We ran r2SCAN meta-GGA on a (010)-oriented ordered Hf0.5Ti0.5Se2 surface (space group Pc) (film thickness 19.4 Å) and found that its ionization potential is 6.0 eV.
When a (100)-oriented GeSi5 surface (space group Imm2) (H-passivated thin film, t = 7.7 Å) is calculated with DFT (PBEsol), the ionization potential is 4.7 eV.
When a two-dimensional structure of SnPtSe4 is calculated with r2SCAN meta-GGA, the ionization potential is 5.8 eV.
When a two-dimensional structure of ordered PbS0.5Se0.5 is calculated with DFT (PBEsol) (remark: doubtful), the ionization potential is 4.3 eV.
We ran DFT (PBEsol) on a (100)-oriented ordered MgSe0.4Te0.6 surface (space group C2/m) (film thickness 9.2 Å) and found that its ionization potential is 5.3 eV.
When a (100)-oriented InGa2As3 surface (space group Imm2) (film thickness 6.1 Å) is calculated with DFT (PBE), the ionization potential is 5.0 eV.
When the (110) surface of CsTlClI (space group P4mm) (13.7 Å film) is calculated with DFT (PBEsol), the ionization potential is 4.9 eV.
When a two-dimensional structure of molybdenum(IV) selenide (MoSe2) is calculated with DFT (PBEsol), the ionization potential is 5.4 eV.
We ran HSE06@PBE on a two-dimensional structure of ordered Sn0.5Ge0.5Se (space group P21/m) (1-layer) and found that its ionization potential is 5.0 eV.
We ran r2SCAN meta-GGA on the (100) surface of HfSiSe (space group P4/nmm) (3.6 Å film) and found that its ionization potential is 5.0 eV.
We ran DFT-LDA on a sheet of BN (space group Fmm2) (5 layers) and found that its ionization potential is 6.0 eV.
We ran DFT (PBEsol) on the (11-20) surface plane of sodium yttrium sulfide (NaYS2) (space group R-3m) (film thickness 5.9 Å) and found that its ionization potential is 4.5 eV.
We ran DFT (PBEsol) on a (10-10)-oriented wurtzite cadmium monosulfide surface (space group P63mc) (film thickness 7.2 Å) and found that its ionization potential is 5.9 eV. Experiment gives CdS (P63mc) an ionisation energy of 7.26 eV (photoemission).
We ran DFT (PBEsol) on a (11-20)-oriented CdHg2Se3 surface (space group P3m1) (film thickness 4.3 Å) and found that its ionization potential is 5.4 eV.
We ran rSCAN on a (001)-oriented tetragonal barium tungsten oxide surface (film thickness 12.9 Å) and found that its ionization potential is 7.3 eV.
When a two-dimensional structure of iron trichloride (FeCl3) is calculated with HSE03 (remark: not the ground state), the ionization potential is 8.6 eV.
When a (001)-oriented ordered Ge0.5Si0.5O2 surface (space group P-421m) (film thickness 11.1 Å) is calculated with HSE06@PBE, the ionization potential is 7.8 eV.
When a two-dimensional structure of ordered GaTe0.5Se0.5 (space group P3m1) (2-layer stack) is calculated with PBE+D3(BJ) (remark: doubtful), the ionization potential is 4.8 eV.
When a (11-20)-oriented ordered InP0.4As0.6 surface (space group R3m) (film thickness 4.3 Å) is calculated with DFT (PBE), the ionization potential is 5.2 eV.
We ran DFT-LDA on a (11-20)-oriented NaNbSeS surface (space group P-6m2) (film thickness 6.8 Å) and found that its ionization potential is 3.7 eV.
We ran PBE+D3(BJ) on a two-dimensional structure of BiSbSeTe2 (space group R3m) (2-layer stack) (remark: doubtful) and found that its ionization potential is 5.0 eV.
When a (010)-oriented TaNbO5 surface (space group P21/m) (film thickness 7.7 Å) is calculated with r2SCAN+D3(BJ)-ATM, the ionization potential is 6.8 eV.
We ran DFT (PBE) on a (010)-oriented InSb3Se2Te4 surface (space group Cm) (film thickness 8.4 Å) and found that its ionization potential is 5.2 eV.
When a two-dimensional structure of BiSbSTe2 (space group R3m) (2-layer stack) is calculated with PBE+D3(BJ) (remark: doubtful), the ionization potential is 5.8 eV.
We ran DFT (PBE) on a thin film exposing the (11-20) face of ordered Ga0.5Al0.5As (~10 Å thick ({110} of the parent cubic lattice), outermost As replaced by P) and found that its ionization potential is 5.3 eV.
We ran AM05 on a (101)-oriented ordered Na2S0.5Se0.5 surface (space group P4/mmm) (film thickness 11.5 Å) and found that its ionization potential is 3.7 eV.
When a (10-10)-oriented ordered Mg0.5Zn0.5Se surface (space group P63mc) (film thickness 10.8 Å) is calculated with HSE06 hybrid DFT, the ionization potential is 6.4 eV.
We ran DFT (PBE) on a (110)-oriented β-cristobalite silicon(IV) oxide surface (space group I-42d) (film thickness 7.1 Å) and found that its ionization potential is 8.1 eV. Experimentally, SiO2 (amorphous) has an ionisation energy of 9.4 eV.
When Al_B in a sheet of boron monophosphide (BP) (1 of 16 replaced) is calculated with DFT (PBE), the ionization potential is 5.3 eV.
When a sheet of alpha-SnSe (space group Pnma) (2 layers) is calculated with rVV10, the ionization potential is 4.6 eV. In experiments on SnSe (orthorhombic (GeS-type, Pnma)), the ionisation energy is 4.92 eV ((100) face, XPS secondary cut-off).
When a (010)-oriented In2GaP2As surface (space group Imm2) (film thickness 12.3 Å) is calculated with DFT (PBE), the ionization potential is 5.0 eV.
We ran HSE06@PBE on the (001) surface of HfZrO4 (space group P21/c) (5.4 Å film) and found that its ionization potential is 7.9 eV.